First-principles data

| Formula | Symmetry | System | Method | Remark | Result | experiment |
|---|---|---|---|---|---|---|
| HfWN2 | #187 | - | LDA | doubtful: it includes the strain energy of another functional's geometry | formation energy from the elements -1.13 eV/atom | - |
| TaSbO5 | Pm | - | LDA | - | a-axis length 3.837 Å; unit-cell edge length b 3.813 Å; unit-cell edge length c 6.692 Å; crystal density 6.708 g/cc; average nearest-neighbour interatomic distance 1.913 Å; lattice angle β of the conventional cell 104.6 ° | - |
| TaNb5C6 | #174 | +2% biaxial strain in the (0001) plane | r2SCAN | - | calculated Eg 0.00 eV | - |
| WTaSe2Te2 | #187 | - | r2SCAN | - | density of states N(E) averaged over approximately EF ± 0.2 eV 0.488 states/eV per atom | - |
| GaB3N4 | #12 | - | r2SCAN+D3(BJ) | - | a-axis length 27.28 Å; unit-cell edge length b 2.616 Å; unit-cell edge length c 4.476 Å; crystal density 3.297 g/cc; average nearest-neighbour interatomic distance 1.507 Å; lattice angle β of the conventional cell 94.22 ° | - |
| Cu6MnO8 | #166 | on the lattice of Ni6MnO8 | PBE | doubtful | magnetic moment 0.18 Bohr magnetons per atom | - |
| WMoSe4 | - | 2D form, +2% biaxial strain in its plane | PBE | - | calculated direct band gap 1.406 eV | - |
| ScInGaN3 | #8 | - | LAK | - | calculated direct band gap 2.138 eV | - |
| TaTiN | #157 | - | r2SCAN | - | formation energy from the elements -1.28 eV/atom | - |
| HfVB2 | #31 | +1.5% shear strain between [001] and [010] | PET-OMAD-S (machine-learned potential) | - | strain energy 1.289 meV per atom; tangential stress 2.575 GPa | - |
| rubidium hydroxide (RbOH) | #63 | +2% biaxial strain in the (001) plane | PET-OMat-S+D3(BJ) (machine-learned potential) | without LO-TO splitting | top zone-centre optical mode 3715 cm^-1 | - |
| ZrMoH | #38 | - | PET-OMat-S (machine-learned potential) | - | mean atomic volume 13.5 Å³/atom | - |
| γ-copper(I) bromide | - | started as zinc blende | LDA | - | mean atomic volume 20.8 Å³/atom | volume 23.03 Å³/atom (diffraction) |
| Sn5Si7 | #8 | - | HSE06@PBE | - | calculated direct band gap 0.840 eV | - |
| GaAl3As3Sb | #160 | - | LDA | doubtful: the gap is so narrow that the bands may be inverted | CBM effective mass 0.07 m₀ | - |
| ZnFeNiO4 | Imma | +0.5% biaxial strain in the (100) plane | PBE | - | longest Ni bond length in the first coordination shell 2.103 Å; lattice strain perpendicular to the (100) planes -0.488 % | - |